DFT-PBEsol predicts that ordered CdS₀.₅Se₀.₅ (space group No. 6) ([100] axis strained uniaxially by -1%) has a volume of 26.4 Å³/atom.
SevenNet-0 (machine-learned potential) gives AsCd₂F (space group No. 187) a volume of 24.0 Å³/atom.
DFT-PBE predicts that AlW (space group No. 123) has a density of states within about 0.2 eV of the Fermi level of 0.569 states/eV per atom and a mean Fermi velocity of 7.409 10⁵ m/s.
DFT-PBEsol predicts that HfS₄Sn (space group No. 164) (at 2 gigapascals) has a calculated smallest direct gap of 1.537 eV.
optB88-vdW predicts that ordered W₀.₅Mo₀.₅Se₂ (space group No. 12) ([010] axis strained uniaxially by -1.5%) (remark: doubtful) has an electron effective mass of 0.50 m_e.
PET-OMAD-S (machine-learned potential) predicts that CdMg₂O₅Zn₂ (space group No. 160) ((101̄0)-plane biaxial strain: +0.75%) has a volume of 12.7 Å³/atom.
PW91 gives CP₂Sc₂Zn₂ (space group No. 187) (ε_biax = -3.6% in the (0001) plane, all other strains zero) a density of states at the Fermi level of 0.186 states/eV per atom.
PET-OMAD-S (machine-learned potential) gives YPS4 (space group I-4) (remark: doubtful: the cell is unstable against strain in DFT) a bulk modulus of 31 GPa.
PET-OMat-S (machine-learned potential) predicts that InPd₄ (space group No. 187) (remark: without LO-TO splitting) has a highest zone-center phonon of 201 cm-1.
CHGNet 0.3.0+D3(BJ) (machine-learned potential) gives tetragonal lanthanum oxide chloride (ε_biax = +3% in the (001) plane, all other strains zero) an energy relative to the unstrained cell of 15.26 meV/atom and a mean in-plane stress, positive in tension of 3.900 GPa.
MACE-MPA-0 (machine-learned potential) predicts that Cr₅Te₈ (space group No. 12) ((001)-plane biaxial strain: +1%) (remark: doubtful: it relaxed to a cell whose proportions differ from the given one's by over 8%) has a volume of 26.1 Å³/atom.
DFT (LDA) predicts that zinc-blende AlAs (space group F-43m) has an electron effective mass of 0.31 m_e. Experimentally, it has an electron mass of 0.35 m_e (zincblende, 300 K).
WC gives 2H-CuGaO2 (space group P63/mmc) an electron effective mass of 0.47 m_e.
DFT (r2SCAN) predicts that AgTi₂ (space group No. 139) has a lowest optical phonon at the zone centre (negative if imaginary) of 127.8 cm⁻¹.
DFT-PBE predicts that cubic barium metatitanate has a lowest optical phonon at the zone centre (negative if imaginary) of -249.3 cm⁻¹.
DFT (LDA) gives MnGe3S2Se2 (space group Imm2) (-3% biaxial strain in the (001) plane) a largest spin moment on one atom of 4.673 μB.
SevenNet-l3i5 (machine-learned potential) gives Sn2ScTaO6 (space group P4/mmm) a lowest optical phonon at the zone centre (negative if imaginary) of -188.2 cm⁻¹.
DFT (r2SCAN) gives Sn₃N₄ (tritin tetranitride) (space group No. 159) a volume of 16.9 Å³/atom.
MACE-MPA-0 (machine-learned potential) predicts that Co₆Ge₅SiTi (space group No. 183) (remark: without LO-TO splitting) has a highest zone-center phonon of 353 cm-1.
DFT (r2SCAN) predicts that BiN₂Th₂ (space group No. 139) (at 1 gigapascals) has a lattice constant a of 4.058 Å, a lattice constant c of 14.04 Å, a density of 10.07 g/cm³, a mean distance to the nearest neighbour of 2.609 Å, a shortest distance from Bi to its first shell of neighbours of 3.715 Å and a longest distance from Bi to its first shell of neighbours of 4.058 Å. Experiment gives BiN2Th2 (I4/mmm) at ambient pressure a = 4.075, c = 13.62 Å (X-ray diffraction). Experiment gives BiN2Th2 (U2N2Sb type, body-centered tetragonal, I4/mmm) at ambient pressure a density of 10.3 g/cm³ (X-ray density).
RPBE predicts that an isolated sheet of CrSiTe₃ (chromium silicon tritelluride) (biaxially strained in plane by +3%) has an ionization potential of 5.25 eV.
DFT-PBEsol predicts that AlGaHgO₄ (space group No. 160) (shear strain of +3% between the [112̄0] and [0001] directions) (remark: doubtful: the cells may differ in a second way, such as a distortion that only some of them made, so their differences needn't come from the stated change) has a mean distance to the nearest neighbour of 1.953 Å, a shortest distance from Al to its first shell of neighbours of 1.969 Å and a longest distance from Al to its first shell of neighbours of 2.081 Å.
HSE03 predicts that cubic perovskite strontium titanium trioxide has a calculated smallest direct gap of 3.300 eV. As measured, it has a smallest direct gap of 3.75 eV (perovskite, ellipsometry).
HSE06@PBE predicts that GeMg₂O₆Sn (space group No. 146) ([11̄00] axis strained uniaxially by +1.6%) has a calculated smallest direct gap of 4.909 eV.